Calculated properties

Within r2SCAN+rVV10, RbHgSb in P63/mmc, no. 194 is found to have a shear modulus of 16 GPa and a Young's modulus of 40 GPa.
Within r2SCAN, Fe13Ir3 in Pm-3m, no. 221 is found to have a bulk modulus of 211 GPa.
calcite-type iron(III) borate was studied in r2SCAN+U, where its density equals 4.23 g/cm³ and its energy above competing phases equals -20 meV/atom. In experiments on it, the density is 4.28 g/cm³ (trigonal, 298 K, X-ray density).
Within r2SCAN+U, Cs2VF6 in Cmcm, no. 63 is found to have a formation energy of -3.18 eV per atom.
Within r2SCAN, Na4PbO4 (sodium orthoplumbate) in P-1, no. 2 is found to have a shear modulus of 23 GPa and a Young's modulus of 59 GPa.
Within r2SCAN, YPo in Fm-3m, no. 225 is found to have a density of 7.78 g/cm³, an energy above competing phases of 68 meV/atom and a states at Fermi level of 0.66 per eV per atom.
Within r2SCAN, wolframite-type nickel tungsten oxide is found to have a largest atomic moment of 1.63 μB, a magnetisation of 0.00 T and a lead of parallel spins over the best other order of -16 meV per magnetic atom. Measurements on it find an ordered moment of 2.25 μB (single crystal, for Ni, single-crystal neutron diffraction).
Pt2V8O15 in C2/c, no. 15 was studied in r2SCAN, where its density equals 6.56 g/cm³, its energy above competing phases equals 269 meV/atom and its cohesive energy equals 5.83 eV/atom.
Ba3VO5 in I4/mcm was studied in PBEsol+DMFT at 600 K, where its magnetic ions' share of the states at the poorer edge of the gap by DMFT, taken as 0 if there is no gap or a wide band sets it equals 74 %.
Within r2SCAN, HoMoB4 in Pbam, no. 55 is found to have a volume of 10.5 Å³ per atom.
Within r2SCAN, NbMnGe in P-62m, no. 189 is found to have a density of 7.92 g/cm³, an energy above competing phases of -58 meV/atom, a cohesive energy of 4.94 eV/atom and a states at Fermi level of 0.57 per eV per atom.
Within r2SCAN, the (30-31) surface of YCo3Ni2 in P6/mmm, no. 191 is found to have a surface energy of 2.05 J/m².
Within r2SCAN, Ti3NiO in Cmcm, no. 63 is found to have a net magnetic moment of 0.00 μB per atom.
The (201) surface of Fe7Ni5 in Cmmm, no. 65 was studied in r2SCAN, where its surface energy equals 2.21 J/m².
NbCoB2 in Pnma, no. 62 (double counting: fixed, bands: pbesol, kelvin: 600) was studied in PBEsol+DMFT at 600 K with a fixed double counting, paramagnetic, where its paramagnet's gap by DMFT equals 0.0 eV, its mass enhancement by DMFT equals 1.27, its electronic heat capacity coefficient γ by DMFT, per formula unit equals 4.7 mJ/(mol K²), its paramagnet's largest lasting local moment along one axis by DMFT equals 0.16 μB and its largest instantaneous local moment along one axis by DMFT equals 1.68 μB.
Within r2SCAN, Fe4Al3Si in I4/mmm, no. 139 is found to have a bulk modulus of 103 GPa.
Within r2SCAN, the (001) surface of Rh4InAs3 in Pm is found to have a surface energy of 1.18 J/m².
Within r2SCAN, chalcopyrite zinc silicon diarsenide is found to have a density of 4.71 g/cm³, an energy above competing phases of -106 meV/atom and a cohesive energy of 3.25 eV/atom. Experiment gives it a density of 4.7 g/cm³ (chalcopyrite).
β-bismuth(I) iodide was studied in r2SCAN+rVV10, where its shear modulus equals 8 GPa and its Young's modulus equals 20 GPa.
Within r2SCAN, Ta5GaB2 in I4/mcm, no. 140 is found to have a volume of 14.2 Å³ per atom.
Ca2NdRuO6 in Pc, no. 7 was studied in r2SCAN+rVV10, at 300 K with vibrations, where its volume at 300 K with vibrations by r2SCAN equals 13.03 Å³ per atom.
Within r2SCAN+rVV10, BaAg2GeTe4 in I222, no. 23 is found to have a volume of 32.0 Å³ per atom.
Sr2OTe in P4/nmm, no. 129 was studied in r2SCAN+rVV10, where its volume equals 26.8 Å³ per atom.
Nb2Co in I4/mcm, no. 140 was studied in r2SCAN, where its volume equals 15.4 Å³ per atom.
Ca2MgSi2O7 in P-421m was studied in HSE06, where its computed least direct gap equals 6.77 eV.
Cu7Ga in Fm-3m, no. 225 was studied in r2SCAN, where its energy given off on taking up solid S equals 1.21 eV per S atom and its mass that the first step takes up as S equals 12.5 %.
Mg2TeO5 in C2/c was studied in AFQMC on cohesion (with the RPA's size correction), where its cohesive energy by AFQMC equals 4.54 eV per atom and its share of the cohesive energy that comes from correlation equals 44 %.
chalcopyrite cadmium silicon diarsenide was studied in derived from r2SCAN+rVV10 and from the RPA on formation and cohesion (on r2SCAN's orbitals), where its heat of formation per volume by the RPA equals 1.11 kJ/cm³.
MgSnN2 in I-42d was studied in derived from DFT (r2SCAN), where its band gap of the r2SCAN run from which G0W0 starts equals 1.50 eV.
Within r2SCAN, the (111) surface of La2MgO4 in Cmce, no. 64 is found to have a surface energy of 1.05 J/m².
K4CdAs2 in R-3m, no. 166 was studied in a fit to the RPA's screening (on r2SCAN's bands), where its inverse range of the screening equals 1.03 Å⁻¹.
Within HSE06, h-yttrium indate is found to have a volume of 13.9 Å³ per atom. Experiment gives YInO3 (P63cm) a volume of 13.86 Å³/atom (diffraction).